Computed values

rev-vdW-DF2 gives ordered Sn<sub>0.5</sub>Ge<sub>0.5</sub>O<sub>2</sub> (space group P-3m1) a ΔH<sub>f</sub> of -1.56 eV atom⁻¹. PET-OMat-S+D3(BJ) (machine-learned potential) predicts that AlIn<sub>3</sub>PSb<sub>3</sub> (space group R3m) (remark: without LO-TO splitting) has a highest-frequency Γ mode without LO–TO splitting of 362 1/cm. PBE+U predicts that Cs<sub>2</sub>NaO<sub>4</sub>V (space group P2<sub>1</sub>/m) has a cell parameter a of 6.196 Å, a length of lattice vector b of 6.288 Å, a c-axis lattice parameter of 8.429 Å and a lattice angle β of the conventional cell of 93.20 °. When it is measured, a = 8.399, b = 6.247, c = 6.148 Å (diffraction, on the paper's own axes). GGA-PBE predicts that S<sub>4</sub>SnW (space group Imma) (under biaxial strain of +1% in the (001) plane) has a longest S–neighbour distance in the first coordination sphere of 2.696 Å and an out-of-plane strain ε<sub>⊥</sub> for the (001) orientation of -0.640 %. GGA-PBEsol gives InBPAs (space group P3m1) (-1.6% biaxial strain in the (10-10) plane) an atomic volume of 18.7 Å^3/atom. PET-OMat-S (machine-learned potential) gives Mn2FeCo (space group Immm) an atomic volume of 11.2 Å^3/atom. GLLB-SC predicts that CdHg<sub>5</sub>S<sub>6</sub> (space group P1) has a calculated band gap of 2.34 eV. MACE-MPA-0+D3(BJ) (machine-learned potential) gives LiNaS<sub>4</sub>Y<sub>2</sub> (space group P-1) (ordered variant in P-1) an atomic volume of 20.6 Å^3/atom.